Calculated properties

AsLiSe₂ [C2/m], initial symmetry C2/m by r2SCAN (remark: doubtful: it includes the strain energy of another functional's geometry) → enthalpy of formation -0.62 eV atom⁻¹
AgCu₃In₂ [Amm2], ε_biax = +1.2% in the (001) plane by MACE-MPA-0 (machine-learned potential) → strain energy per atom 1.135 meV/atom, average of the two in-plane principal stresses (tension taken as positive) 0.922 GPa
S₃Se₂Zn₅ [R3m], strained +3% in shear between [0001] and [11̄00] by PET-OMat-S+D3(BJ) (machine-learned potential) → strain energy per atom 1.480 meV/atom, τ 0.765 GPa
Bi₂O₂S (bismuth oxysulfide) [I4/mmm] by PBEsol → G_H 22.46 GPa, modulus of elasticity (Hill average) 62.37 GPa, C11 173.0 GPa, C12 82.27 GPa, C13 47.69 GPa
Au₅Sb [R32] by PBE+D3(BJ) → near-Fermi-level density of states (DOS, window half-width ≈ 0.2 eV) 0.274 states/eV per atom
MgCl₂ (magnesium dichloride), nanosheet by r2SCAN → lattice parameter along the a axis 3.626 Å, ⟨d_NN⟩ 2.500 Å, geometric thickness (center to center of the outermost atoms) 2.734 Å
HfPdSi [Pnma], under an applied pressure of 5 GPa by PBE → distance from palladium to the furthest atom in its first coordination sphere 3.101 Å, ΔV/V_0 -2.760 %
CoMn₂Ni [Pmmm], biaxially strained by +2.25% in the (100) plane, cell otherwise fixed by MEAM (force field) → strain energy per atom 13.36 meV/atom, average of the two in-plane principal stresses (tension taken as positive) 7.780 GPa
MnFe2PtGe2 [P3m1] by MACE-MPA-0 (machine-learned potential) → C44 20.54 GPa
N₃W₄ [I4/mmm] by PBEsol → enthalpy of formation -0.10 eV atom⁻¹
Co [Fm-3m] by PET-OMat-S (machine-learned potential) → polycrystalline P-wave velocity 5.757 km/s, polycrystalline transverse sound velocity 3.287 km/s, Debye temperature from elastic constants 491.0 K; vs expt.: Debye temperature = 410 K (cubic); Co (P63/mmc): longitudinal speed of sound = 5.88 km/s (293 K), transverse speed of sound = 3000 m/s
Al₂BiLaO₆ [P4/nbm] by MACE-MPA-0 (machine-learned potential) → mean atomic volume 11.2 A^3/atom
Si₄TaTi₃ [Pmm2], using the ZrTi₃Si₄ cell parameters by WC → near-Fermi-level density of states (DOS, window half-width ≈ 0.2 eV) 0.631 states/eV per atom
TaNbC2 [Pmma] by revPBE (remark: doubtful: it includes the strain energy of another functional's geometry) → enthalpy of formation -0.51 eV atom⁻¹
Re2WTiTe8 [Pm] by PBE+D3(BJ) → mean atomic volume 24.1 A^3/atom
Mo₂TaTi [Fm3̄m] by MACE-MPA-0 (machine-learned potential) → lowest q = 0 optical phonon frequency ν_opt (minus sign if imaginary) 154.4 cm⁻¹
GeN₄Si₂ [Pm], +1.6% uniaxial deformation along [001] by PBEsol → lattice parameter along the a axis 7.744 Å, b 2.961 Å, lattice parameter c 7.890 Å, D_calc 3.932 g cm⁻³, ⟨d_NN⟩ 1.758 Å, shortest Ge–neighbor distance in the first coordination shell 1.793 Å
Cd₂Mg₆S₅Se₃ [P3m1] by PET-OMat-S (machine-learned potential) → lowest q = 0 optical phonon frequency ν_opt (minus sign if imaginary) 24.78 cm⁻¹
BaCaMgO₈Sn₂Sr [P3m1] by PBE → enthalpy of formation -2.20 eV atom⁻¹
FeGa₂Li₃S₆, nanosheet by PET-OMat-S (machine-learned potential) (remark: not the ground state) → enthalpy of formation -0.74 eV atom⁻¹
GeO₈SiZr₂ [I4̄], ε_biax = -2% in the (001) plane by CHGNet 0.3.0 (machine-learned potential) → mean atomic volume 10.3 A^3/atom
NdS (neodymium monosulfide) [Fm3̄m], ε_biax = +2% in the (001) plane by PBEsol → near-Fermi-level density of states (DOS, window half-width ≈ 0.2 eV) 7.367 states/eV per atom, average band velocity magnitude at E_F 0.364 10⁵ m/s, spin polarization ratio near the Fermi energy 96.34 %, maximum site-projected spin moment 3.463 μ_B
PtSe₄Zr [P2/m], under an applied pressure of 6 GPa by PET-OMAD-S+D3(BJ) (machine-learned potential) → mean atomic volume 18.8 A^3/atom
AsIn₂P [R3m], ε_biax = -1.5% in the (0001) plane by PET-OMat-S (machine-learned potential) → mean atomic volume 27.4 A^3/atom
AgAsH₄O₄ [P2/m] by SevenNet-l3i5+D3(BJ) (machine-learned potential) (remark: doubtful: it relaxed to a cell whose proportions differ from the given one's by over 8%) → mean atomic volume 9.5 A^3/atom
AlAuTe₂ [P3m1], ε_biax = -1.2% in the (0001) plane by PBEsol → relative change in the (0001) interplanar spacing 0.965 %
AlBPSb [P3m1] by MACE-MPA-0 (machine-learned potential) → lowest q = 0 optical phonon frequency ν_opt (minus sign if imaginary) 71.46 cm⁻¹
AgO (silver(I,III) oxide) [P4₂/mmc] by HSE06+D3(BJ) → theoretical bandgap 0.00 eV; vs expt.: AgO (P21/c): band gap = 1.1 eV (upper end of a quoted experimental range)
Ba2InSbO6 [P4/mmm] by PBEsol → mean atomic volume 14.4 A^3/atom
GeSi4C4Sn [P3m1], at 4 GPa by GFN1-xTB (tight binding) → mean atomic volume 13.2 A^3/atom
TiO2 [P6422] by PBEsol → enthalpy of formation -3.04 eV atom⁻¹; vs expt.: TiO2 (rutile, P42/mnm): formation enthalpy = -945 kJ/mol (298 K)
Cr₂NiSe₄ [Fd3̄m] by PET-OMat-S (machine-learned potential) → G_H 18.00 GPa, modulus of elasticity (Hill average) 50.02 GPa, C11 108.5 GPa, C12 59.06 GPa, C44 14.53 GPa, Voigt-Reuss-Hill Poisson ratio ν_VRH 0.390